Within PET-OMat-S (machine-learned potential), NbSi4C5 (P3m1) is found to have a volume of 11 Å³ per atom. Within PBE+D2, LiAlSi2N4 (I-4) is found to have a calculated band gap Eg of 3.3 eV. Within HSE06@PBE, Y2O3 (P6/mmm) (initial space group P-62m) is found to have a calculated minimum direct band gap of 3.963 eV. When Y2O3 (cubic, Ia-3) is measured, the band gap is 5.6 eV. Sn4Li9 (P63/mmc) ((0001)-plane biaxial strain: +1.6%, cell clamped out of plane) was studied in DFT (PBE), where its DOS within ~0.4 eV of EF equals 0.238 states/eV per atom, its E(ε) − E(0) equals 2.127 meV atom⁻¹ and its mean in-plane stress σ∥ (positive = tensile) equals 1.260 GPa. cubic CdTe (under uniaxial strain of +2.4% in the [110] direction) was studied in bond-order (force field), where its E(ε) − E(0) equals 2.592 meV atom⁻¹ and its axial stress under uniaxial loading (tensile positive) equals 1.007 GPa. sudovikovite (PtSe2) was studied in vdW-DF-C09, where its volume equals 20 Å³ per atom. When it is measured, the volume is 20.18 Å³/atom (diffraction). Within PBE+D3(BJ), Mo3TaS8 (P-6m2) ((0001)-plane biaxial strain: +3%, cell clamped out of plane) is found to have a calculated band gap Eg of 0.0 eV. Within PET-MAD-S 1.6 (machine-learned potential), PdPtRb4C4 (P-3m1) (remark: without LO-TO splitting) is found to have a highest optical phonon frequency at Γ of 1810 cm^-1.